DFT results

[DFT-HSE06] FeAs2 (space group #140): formation energy = 0.6 eV per atom [measured: FeAs2 (Pnnm): formation enthalpy -86 kJ/mol (powder, high-temperature calorimetry by Stolyarova)]
[DFT (LDA)] SnSiP2 (space group #122) (remark: doubtful: it includes the strain energy of another functional's geometry): formation energy = 0.0 eV per atom
[DFT-PBEsol] Sr2PdPtPb6 (space group #38): formation energy = -0.4 eV per atom
[DFT-HSE06] FeB2 (space group Pmmn): formation energy = 0.2 eV per atom
[optPBE-vdW] VAg (space group #51): formation energy = 0.4 eV per atom
[DFT-HSE06] TiV3C2N2 (space group I4/mmm) (remark: doubtful: it includes the strain energy of another functional's geometry): formation energy = -1.0 eV per atom
[DFT (LDA)] In3Ga3Sb2As2P2 (space group Cm) (remark: doubtful: it includes the strain energy of another functional's geometry): formation energy = -0.2 eV per atom
[MACE-MPA-0 (machine-learned potential)] Zr4GaSi (space group #97): formation energy = -0.6 eV per atom
[SCAN+rVV10] Ca2CdSeO6 (space group #148): formation energy = -2.0 eV per atom
[MACE-MPA-0 (machine-learned potential)] ZnB2SiO6 (space group R-3): formation energy = -2.4 eV per atom
[DFT-PBEsol] CsNaTe (space group #187): formation energy = -0.9 eV per atom
[DFT-PBEsol] HgGa2Se4 (space group P-42m): formation energy = -0.5 eV per atom
[DFT-r2SCAN] TiHg2Cu3 (space group P-3m1): formation energy = 0.1 eV per atom
[DFT (LDA)] Ba2AgAuAs2 (space group #187): formation energy = -0.9 eV per atom
[DFT-HSE06] TaNbPdNi (space group #99) (remark: doubtful: it includes the strain energy of another functional's geometry): formation energy = -0.3 eV per atom
[DFT-r2SCAN] MgLa2Y (space group P4mm): formation energy = 0.0 eV per atom
[DFT (LDA)] Pd3FeAg2 (space group P4/mmm) (remark: doubtful: it relaxed to a cell whose proportions differ from the given one's by over 8%): formation energy = 0.0 eV per atom
[MACE-MPA-0 (machine-learned potential)] AlIn3PAsSb2 (space group #8): formation energy = -0.2 eV per atom
[r²SCAN+SOC] ZrCuSi2 (space group #129): formation energy = -0.5 eV per atom
[BEEF-vdW] SrAuSF (space group P4/nmm): formation energy = -2.0 eV per atom
[rMS-RPBEl] Ti2GaC (space group R3m): formation energy = -0.8 eV per atom
[DFT-PBEsol] TiFeO3 (space group #38): formation energy = -2.2 eV per atom [measured: TiFeO3 (ilmenite, R-3): formation enthalpy -1232 kJ/mol (298 K)]
[vdW-DF2] NaIrSSe (space group #160): formation energy = -0.5 eV per atom
[DFT-r2SCAN] Ta2VSi2Ge (space group Cmmm): formation energy = -0.2 eV per atom